{"formula": "triclinic ordered Sb2Se2.625S0.375", "sg": "P-1", "case": "germanium at the selenium position", "xc": "the study of a defect (r2SCAN+rVV10, along one configuration coordinate)", "width of the defect's emission band at half its height, at 300 K [eV]": 0.33, "defect's Huang-Rhys factor": 29.0}
{"formula": "PrLu8Y7O16(O2)8", "sg": "Cm", "xc": "r²SCAN", "remark": "4f moments left out", "net moment [μB per atom]": 0.00}
{"formula": "monoclinic Ti5NbC3(001) surface", "sg": "C2/m", "xc": "r²SCAN", "surface energy [J/m²]": 2.70}
{"formula": "tetragonal In4GeBi4", "sg": "I4/m", "xc": "RPBE", "adsorption energy of CO by RPBE [eV]": -0.01}
{"formula": "AcB6", "sg": "Pm-3m", "xc": "r²SCAN", "energy of formation [eV per atom]": -0.61}
{"formula": "trigonal Li2ZrI6", "sg": "P-31m", "xc": "r2SCAN+rVV10", "mean surface energy of the equilibrium shape [J/m²]": 0.16, "share of the equilibrium shape on its main form of face [%]": 31, "flatness of the equilibrium shape": 1.71, "elongation of the equilibrium shape": 1, "sphericity of the equilibrium shape": 0.89, "formation energy of a 5 nm particle [eV per atom]": -1.170}
{"formula": "tetragonal Nb5Si2As", "sg": "I4/mcm", "xc": "r²SCAN", "density [g/cm³]": 7.62, "energy above competing phases [meV/atom]": 3, "cohesive energy [eV/atom]": 6.26, "states at Fermi level [per eV per atom]": 0.50}
{"formula": "rhombohedral CaGe(BO3)2", "sg": "R-3", "xc": "r2SCAN+U, scaled to measurement", "energy of Mn²⁺'s emission from r2SCAN+U [eV]": 2.33}
{"formula": "NpZnGe2", "sg": "P4/mmm", "xc": "r²SCAN", "largest atomic moment [μB]": 3.43, "magnetisation [T]": 0.00, "size of the spin polarisation at Fermi level [%]": 0.00, "lead of parallel spins over the best other order [meV per magnetic atom]": -101}
{"formula": "tetragonal zinc silicate", "sg": "I-42d", "xc": "HSE", "calculated least direct gap [eV]": 4.80, "experiment": "Zn2SiO4 (willemite, R-3): band gap = 5.4 eV"}
{"formula": "monoclinic KTlCO3", "sg": "C2/m", "xc": "HSE", "calculated least direct gap [eV]": 3.69}
{"formula": "cubic magnesium chromite", "sg": "Fd-3m", "xc": "r2SCAN+U", "net moment [μB per atom]": 0.00}
{"formula": "Zr5Hg2In", "sg": "I4/mmm", "case": "(112) surface", "xc": "r²SCAN", "work function [eV]": 3.94}
{"formula": "triclinic BaHf7RuO16(11-1) surface", "sg": "P1", "xc": "r²SCAN", "remark": "may be polar", "surface energy [J/m²]": 0.98}
{"formula": "monoclinic Fe2Te4O11", "sg": "P2_1/c", "case": "neutral tellurium vacancy", "xc": "r2SCAN+U", "change of the net moment by a vacancy [μB]": 2}
{"formula": "rhombohedral CdClF", "sg": "R-3m", "xc": "HSE", "calculated least direct gap [eV]": 4.60}
{"formula": "L12 triiron aluminide", "sg": "Pm-3m", "xc": "r²SCAN", "energy of formation [eV per atom]": -0.17, "experiment": "Fe3Al (Fm-3m): formation enthalpy = -78 kJ/mol, or -0.202 eV/atom (assessed experimental data)"}
{"formula": "orthorhombic MoCrAl2B2", "sg": "Amm2", "xc": "r²SCAN", "bulk modulus [GPa]": 214}
{"formula": "orthorhombic strontium magnesium fluoride", "sg": "Cmc2_1", "xc": "r2SCAN+rVV10", "density [g/cm³]": 3.98, "energy above competing phases [meV/atom]": 16, "cohesive energy [eV/atom]": 5.28, "experiment": "SrMgF4 (Cmcm): density = 3.9 g/cm³ (X-ray density, X-ray powder diffraction)"}
{"formula": "TaWO5", "sg": "C2/c", "xc": "r2SCAN+rVV10", "volume [Å³ per atom]": 12.0}
{"formula": "monoclinic LaMo2SbO9", "sg": "C2/c", "xc": "r²SCAN", "elongation of the equilibrium shape": 1.4, "flatness of the equilibrium shape": 1.05, "share of the equilibrium shape on its main form of face [%]": 31, "mean surface energy of the equilibrium shape [J/m²]": 0.43, "formation energy of a 5 nm particle [eV per atom]": -2.329, "sphericity of the equilibrium shape": 0.88}
{"formula": "Sc7HfW12O48", "sg": "P1", "xc": "r²SCAN", "density [g/cm³]": 4.57, "cohesive energy [eV/atom]": 6.69}
{"formula": "trigonal FeCo6Al5", "sg": "P-3m1", "xc": "r²SCAN", "volume [Å³ per atom]": 11.4}
{"formula": "orthorhombic NbMo(110) surface", "sg": "Cmmm", "xc": "r²SCAN", "surface energy [J/m²]": 2.96}
{"formula": "La3SnO6", "sg": "R-3", "case": "In on Sn's site", "xc": "r2SCAN, against HSE06's band edges", "defect's donor level, below the conduction-band bottom [eV]": 1.51, "defect's acceptor level, above the valence-band top [eV]": 1.80, "defect's deepest level, from the nearer band edge [eV]": 1.51}
{"formula": "tetragonal cadmium diphosphide", "xc": "DD-RSH-CAM with spin-orbit coupling", "calculated excess of the least direct gap over the band gap by DD-RSH-CAM [eV]": 0.18}
{"formula": "orthorhombic ordered ZnSn0.5Ge0.5N2", "sg": "Pmn2_1", "xc": "r2SCAN, averaged at 300 K, over all directions", "mean hole mass [mₑ]": 0.89}
{"formula": "stannite CuZn2InSe4", "xc": "r²SCAN", "energy of formation [eV per atom]": -0.70}
{"formula": "VFeSb", "sg": "F-43m", "xc": "r²SCAN", "density [g/cm³]": 7.56, "energy above competing phases [meV/atom]": 65, "cohesive energy [eV/atom]": 4.07, "states at Fermi level [per eV per atom]": 0.22}
{"formula": "CuMo17N36", "sg": "R3m", "xc": "r²SCAN", "volume [Å³ per atom]": 9.5}
{"formula": "rhombohedral Cu3TaSe3S", "sg": "R3m", "xc": "r²SCAN", "energy of formation [eV per atom]": -0.63}
{"formula": "monoclinic Sc2Se2S", "sg": "C2/m", "xc": "DD-RSH-CAM with spin-orbit coupling", "calculated excess of the least direct gap over the band gap by DD-RSH-CAM [eV]": 0.92}